First-principles data

rev-vdW-DF2 predicts that Se2S (C2, monoclinic) has an average electron effective mass of 0.19 m_e.
SevenNet-0 (machine-learned potential) gives O substituting for N (site 2 of 2) in β-Sn3N4 (P63/m) (1 in 16) a substitution energy of -2.77 eV.
AM05 predicts that a Ga-for-Sn substitution (site 3 of 3) in SnSi3 (R3, rhombohedral) (site fraction 1/6) has a theoretical largest eigenvalue gap in the neighborhood of the Fermi level of 0.216 eV and a theoretical HOMO-LUMO gap of 0.000 eV.
DFT (PBEsol) gives TaWMo (P3m1, trigonal) a density of states within about 0.4 eV of the Fermi energy of 0.496 states/eV per atom.
DFT (PBE) gives CaV2O6 (110) (C2/m, monoclinic) (6.9 Å thin film) a specific surface energy of 0.37 J m-2.
PET-OMAD-S+D3(BJ) (machine-learned potential) gives ScNbO4 (100) (Pmn21, orthorhombic) (5.1 Å thin film) a specific surface energy of 1.29 J m-2.
DFT (PBEsol) predicts that Ta5Nb (100) (P2/m, monoclinic) (8.5 Å thin film) has a specific surface energy of 2.92 J m-2.
DFT-LDA gives a 2D form of AlVTe4 (P2/m, monoclinic) (N = 2 layers) (remark: doubtful) a maximum spin magnetic moment on a single atom of 0.712 μ_B.
r2SCAN meta-GGA predicts that a neutral Al vacancy in TiAl (P-6m2) (36-atom cell, Ti-rich) has a defect formation enthalpy ΔHf of 2.08 eV.
DFT (PBE) predicts that a neutral Te-on-Bi antisite defect in a sheet of Bi2Te2S (supercell of 35 atoms) has a geometric thickness (center to center of the outermost atoms) of 7.080 Å, an average outward displacement of the defect's nearest neighbors of -0.040 Å and a maximum atomic displacement in the host lattice of 0.083 Å.
PET-OMat-S (machine-learned potential) predicts that AuCuAl4 (I422, tetragonal) has an elastic stiffness constant C44 of 14.42 GPa.
DFT-LDA gives NaCl-type BaS (110) (17.8 Å thin film) a mean nearest-neighbour distance of 3.068 Å, a vertical distance between the film's topmost and bottommost nuclei of 15.38 Å and a closest atom–atom distance of 3.012 Å.
DFT (PBEsol) gives AlMo (P2/m, monoclinic) a theoretical VBM–CBM gap of 0.00 eV.
GFN1-xTB (tight binding) predicts that WHfMo2Se8 (Pmm2, orthorhombic) (remark: doubtful: it relaxed to a cell whose proportions differ from the given one's by over 8%) has a bulk modulus B of 44 GPa.
DFT-LDA gives the (110) surface of AlN (Fm-3m) (4.3 Å film) (remark: doubtful: it includes the strain energy of another functional's geometry) a specific surface energy of 4.16 J m-2.
Experiment gives bulk LaCuOS (ZrCuSiAs type, P4/nmm) a band gap of 3.1 eV (direct). SCAN gives LaCuOS (11-20) (P-6m2, hexagonal) (8.0 Å thin film) a theoretical minimum direct band gap of 2.228 eV.
r2SCAN meta-GGA gives a C-for-P substitution (site 6 of 7) in Zr2Co6Cu6P7 (Pm, monoclinic) (14.3% C-doped) a density of states within about 0.4 eV of the Fermi energy of 0.443 states/eV per atom, a spin polarization ratio near the Fermi energy of -7.66 %, a net spin magnetization integrated over the cell of 2.518 μ_B and a maximum spin magnetic moment on a single atom of 1.188 μ_B.
DFT-LDA predicts that a N-for-O substitution (site 8 of 10) in Ta3NbO10 (Pm, monoclinic) (5% N-doped) has a net spin magnetization integrated over the cell of 1 μ_B and a maximum spin magnetic moment on a single atom of 0.650 μ_B.
DFT (PBE) predicts that a film with its surfaces parallel to the (001) planes of Rh (around 12 angstroms thick, outermost rhodium swapped out for palladium) has an E_vac − EF of 4.96 eV.
vdW-DF-C09 predicts that InAl3As4 (Amm2, orthorhombic) has an average electron effective mass of 0.11 m_e.
DFT (PBE) gives NbMoN2 (P63/mmc, hexagonal) a lattice constant a of 2.908 Å and a c-axis length of 11.46 Å.
SCAN gives delta-MoN (P63mc, hexagonal) a density of states within about 0.4 eV of the Fermi energy of 0.374 states/eV per atom.
r2SCAN+rVV10 gives a sheet of graphite (C) (P63/mmc) (1 layer) a lowest zone-center optical phonon frequency (negative if imaginary) of 885.7 cm⁻¹.
DFT (PBEsol) gives an Al-for-Ge substitution in Pt2GeSi (Pmn21, orthorhombic) (site fraction 1/8) a lattice constant a of 3.618 Å, a lattice parameter b of 5.692 Å, a c-axis length of 6.010 Å, a mean dopant-site bond length (CN = 8) of 2.653 Å and a lattice volume change on a per-atom basis of -0.426 %.
r2SCAN meta-GGA gives a Sn-for-In substitution in AgZn2InSe4 (P1, triclinic) (site fraction 1/4) (remark: doubtful: the moment doesn't fit the electron count, so bands are partly filled on this k-mesh) a net spin magnetization integrated over the cell of 0.833 μ_B and a maximum spin magnetic moment on a single atom of 0.128 μ_B.
SevenNet-0 (machine-learned potential) gives Co3Pd (Pm-3m, cubic) a volume per atom of 12.1 Å³ per atom.
DFT (PBEsol) gives a Mn-for-Si substitution (site 5 of 5) in SiGe (P1, triclinic) (site fraction 1/15) (remark: doubtful: the k-mesh, or the interpolation on it, may be too coarse) a substitution energy of 2.05 eV.
DFT (PBEsol) gives a neutral Te-on-Bi antisite in a sheet of SnBiSbTe4 (28-atom cell) (remark: doubtful: the moment doesn't fit the electron count, so bands are partly filled on this k-mesh) a theoretical HOMO-LUMO gap of 0.000 eV.
r2SCAN+SOC gives a neutral vacancy on the N sublattice (site 2 of 6) in Sc3InGa2N6 (Cm, monoclinic) (24-atom supercell, referenced to the pure elements) (remark: doubtful: it includes the strain energy of another functional's geometry) a defect formation enthalpy ΔHf of 2.52 eV.
DFT (PBE) predicts that Na2TaNbO6 (R3, rhombohedral) has an elastic stiffness constant C44 of 46.85 GPa, a highest Γ-point phonon frequency of the simulation cell of 899.5 cm⁻¹, a Hill-averaged Poisson ratio of 0.281, an aggregate compressional wave velocity VP of 5.846 km/s, an aggregate shear-wave velocity VS of 3.227 km/s and a Debye temperature from elastic constants of 464.1 K.
In the lab, RbFe2As2 (I4/mmm) shows a = 3.872, c = 14.46 Å (tetragonal ThCr2Si2 type, single crystal, 300 K, four-circle X-ray diffraction). DFT (PBEsol) gives RbFe2As2 (I4/mmm, tetragonal) a lattice constant a of 3.694 Å and a c-axis length of 14.52 Å.
r2SCAN meta-GGA predicts that Pt3Hg (111) (Pm-3m, cubic) (9.3 Å thin film) has a density of states within about 0.2 eV of the Fermi energy of 1.019 states/eV per atom.